Computed values

| Formula | Symmetry | System | measured | Functional | Remark | Result |
|---|---|---|---|---|---|---|
| ScGe2 | Cmcm | +2.4% uniaxial strain parallel to [001] | - | MS1 | - | density of electronic states g(E) within roughly 0.2 eV on either side of the Fermi level 0.373 states/eV per atom |
| corundum V2O3 | - | biaxial ε_∥ = +1%, (11-20) plane | unstrained V2O3 (R-3c): volume = 9.91 Å³/atom (diffraction) | PBEsol | - | volume 9.5 Å3/atom |
| ordered Mg0.5Hg0.5Se0.5Te0.5 | R3m | - | - | LDA | doubtful: the gap is so narrow that the bands may be crossed or inverted | theoretical band gap 0.04 eV |
| CaMg2Hg2 | I4/mmm | - | - | HSE06 | - | theoretical band gap 0.00 eV |
| YPd2Al | P63/mmc | P = 12 GPa | - | optB86b-vdW | - | volume 17.0 Å3/atom |
| Co2Ag3 | R-3m | - | - | EAM (force field) | - | lowest optical-branch frequency at the BZ center (negative for an imaginary mode) 55.07 cm^-1 |
| SrSi2 | R-3m | - | SrSi2 (SrSi2 type, P4332): bulk modulus = 50.3 GPa | PET-OMat-S (machine-learned potential) | - | compression modulus 53 GPa |
| Y4P3Se | I4/mmm | - | - | PBEsol | - | volume 22.2 Å3/atom |
| ordered In0.75Ga0.25N | P3m1 | - | - | HSE06 | - | theoretical E_g^dir 0.995 eV |
| Hf2Ta2Al3 | P6/mmm | - | - | HSE06 | - | compression modulus 146 GPa |
| B2NP | P-4m2 | - | - | vdW-DF3-opt2 | - | shear sound speed (polycrystalline) 8.070 km s⁻¹; Debye temperature (elastic) 1286 K |
| Pb4GeCSn2 | R3m | - | - | BEEF-vdW | - | density of electronic states g(E) within roughly 0.4 eV on either side of the Fermi level 0.420 states/eV per atom |
| MgAg2GeSe4 | I-4 | - | - | r²SCAN | - | electron effective mass m* 0.14 m_e |
| CdAl4As4S | R3m | +1% biaxial strain in the (10-10) plane | - | r²SCAN | - | strain energy E_s 2.073 meV/atom; average in-plane normal stress (+ tensile, − compressive) 1.413 GPa |
| HgInPS | R3m | - | - | HSE06 | - | volume 25.8 Å3/atom |
| ZnPtPd2 | P4/mmm | - | - | PET-OMAD-S (machine-learned potential) | - | shear modulus (VRH average) 52.24 GPa; E_VRH 143.3 GPa; single-crystal elastic constant C11 216.5 GPa; single-crystal elastic constant C12 167.5 GPa; single-crystal elastic constant C13 171.9 GPa; single-crystal elastic constant C33 224.0 GPa |
| Pd2AuIn | P4/mmm | - | - | HISS | - | theoretical band gap 0.00 eV |
| In6AsPS4 | C2/m | - | - | PET-MAD-S 1.6 (machine-learned potential) | - | compression modulus 61 GPa |
| CaF2 | Pnma | - | CaF2 (Fm-3m): smallest direct gap = 12.1 eV (far-UV reflectance) | B3PW91 | - | theoretical E_g^dir 10.21 eV |
| NiPt2Te6 | R-3 | - | - | r²SCAN | - | aggregate compressional wave velocity V_P 2.866 km s⁻¹; shear sound speed (polycrystalline) 1.625 km s⁻¹; Debye temperature (elastic) 183.8 K |
| VRuCo2 | P4/mmm | - | - | optB88-vdW | - | lowest optical-branch frequency at the BZ center (negative for an imaginary mode) 159.4 cm^-1 |
| BaLa2O2 | I4/mmm | - | - | HISS | - | single-crystal elastic constant C33 46.95 GPa; single-crystal elastic constant C44 2.50 GPa; Poisson's ratio (Voigt–Reuss–Hill average) 0.323 |
| ceria (CeO2) | - | +2.4% uniaxial strain parallel to [110] | unstrained CeO2 (fluorite, Fm-3m): band gap = 3.2 eV (single crystal, UV-visible absorption) | LDA | - | theoretical band gap 1.82 eV |
| PbScO2F | P21/m | - | - | PBEsol | - | electron effective mass m* 0.81 m_e |